First-principles data

Compound; Space group; System; Theory; Remark; Result; lab value
CrNi3; Pmmm; -; DFT-PBEsol; doubtful; net magnetic moment μ 0.1 μB/atom; -
ZrTiSe2H2Br2; R3m, rhombohedral; -1.5% (0001) biaxial strain; rev-vdW-DF2; -; average volume per atom 17 Å3/atom; -
PbSnO2; Pmmn, orthorhombic; -; rev-vdW-DF2; -; "threshold energy for strong absorption (10 per micrometer) 1.416 eV; reflectivity at 589 nm 22.23 %; n at 589 nm 2.670; Im(ñ) at 589 nm 0.514; n at 193 nm 1.783; Im(ñ) at 193 nm 1.500"; -
ZnAlPSe; R3m, rhombohedral; -; r²SCAN+SOC; -; m_e* 0.36 mₑ; -
EuAuTeF; P4/nmm, tetragonal; -; DFT-PBEsol; -; average volume per atom 21 Å3/atom; -
CaPbTl2Se2Br2; R3m, rhombohedral; -; DFT-HSE06; -; computed energy gap 1.7 eV; -
C13H12N2O2; P-1, triclinic; (001)-plane biaxial strain: +2.4%, cell clamped out of plane; rVV10; doubtful; hole effective mass (harmonic mean over directions) 4.538 mₑ; -
Mn2FeAs; F-43m; -0.5% uniaxial strain along [111]; SevenNet-0 (machine-learned potential); -; "energy difference ΔE with respect to the unstrained lattice 0.119 meV/atom; axial stress under uniaxial loading (tensile positive) -0.660 GPa"; -
ZrTe5; Cmcm; -3% biaxial strain in the (001) plane, other dimensions held; r²SCAN+D3(BJ); -; "energy difference ΔE with respect to the unstrained lattice 13.05 meV/atom; mean in-plane stress (negative in compression) -2.191 GPa"; -
CaSc2O4; Fd-3m, cubic; -; DFT (LDA); -; formation energy -3.8 eV atom⁻¹; -
tetragonal MnRh2Sb; -; -; OFR2; -; average volume per atom 15 Å3/atom; -
PdCu4; P4_2/m, tetragonal; -2.4% (001) biaxial strain; MEAM (force field); -; average volume per atom 12 Å3/atom; unstrained PdCu4 (P42/m): volume 12.44 Å³/atom (diffraction)
Mg4CdZnS6; P2/m, monoclinic; under 4 GPa pressure; r²SCAN+D4; -; average volume per atom 17 Å3/atom; -
LaPt2Zn2; P4/mmm, tetragonal; -; optPBE-vdW; -; average volume per atom 20 Å3/atom; -
rutile VO2; P42/mnm; +2.4% shear strain between [110] and [001]; DFT-r2SCAN; -; net magnetic moment μ 0.3 μB/atom; -
C4H5N3O5; P-1, triclinic; -; HSE06+D3(BJ); doubtful; hole effective mass (harmonic mean over directions) 3.844 mₑ; -
Cd3Hg5O8; P1, triclinic; under 4 GPa pressure; r²SCAN+D3(BJ); -; "lattice parameter along the a axis 6.010 Å; lattice parameter b 6.041 Å; lattice constant c 6.688 Å; volumetric mass density 10.87 g/cm^3; avg. NN distance r_NN 2.124 Å; shortest Cd–X distance (X in the first shell) 2.267 Å"; -
15R-ZnS; -; +4.5% (0001) biaxial strain; DFT-PBEsol; -; m_e* 0.16 mₑ; unstrained ZnS (phase not stated): electron mass 0.28 m_e (at Γ)
In2SSe2; Cc, monoclinic; -; TPSSh; -; computed lowest direct band-gap energy E_dir 1.755 eV; -
CoRh3Bi4S4; R3, rhombohedral; -; DFT-HSE06; -; "computed lowest direct band-gap energy E_dir 1.283 eV; hole effective mass (harmonic mean over directions) 0.341 mₑ"; -
BaNiPb3; I4mm, tetragonal; constrained to the BaPdPb3 lattice; DFT-PBEsol; -; bulk modulus K 39 GPa; -
NaBrF; I4/mmm, tetragonal; -; DFT-PBEsol; -; formation energy -1.8 eV atom⁻¹; -
MgCdHg2Te4; P3m1, trigonal; -; DFT-PBEsol; -; formation energy -0.4 eV atom⁻¹; -
Ti4NbCo5; P4/mmm, tetragonal; under 16 GPa pressure; MACE-MPA-0 (machine-learned potential); -; average volume per atom 12 Å3/atom; -
chalcopyrite-type ZnSiP2; -; +0.8% (001) biaxial strain; PET-OMat-S+D3(BJ) (machine-learned potential); -; "energy difference ΔE with respect to the unstrained lattice 1.117 meV/atom; mean in-plane stress (negative in compression) 1.153 GPa"; -
Fe2PdCo6; C2/m, monoclinic; -; DFT-HSE06; -; computed energy gap 0.0 eV; -
Zn2SSe; Cm, monoclinic; -; GW (G0W0 from PBE); -; computed energy gap 2.8 eV; -
In7NAs3Sb3; R3m; -; MACE-MPA-0 (machine-learned potential); -; average volume per atom 30 Å3/atom; -
TiSnPtS6; P-31c, trigonal; -; r²SCAN+rVV10; -; "lattice parameter along the a axis 6.126 Å; lattice constant c 11.68 Å; volumetric mass density 4.848 g/cm^3; avg. NN distance r_NN 2.423 Å"; -
MnFeCu2Te4; P-42m, tetragonal; -; PBEsol+DMFT; -; "largest paramagnetic-state d-shell local moment at long times 3.505 Bohr magnetons; maximum instantaneous local moment of a d shell 3.690 Bohr magnetons"; -
CrCoCuCd; P4/nmm; -; DFT-r2SCAN; doubtful: it includes the strain energy of another functional's geometry; formation energy 0.4 eV atom⁻¹; -
PdNi6In3Sn2; P-3m1, trigonal; -; rMS-RPBEl; -; computed energy gap 0.0 eV; -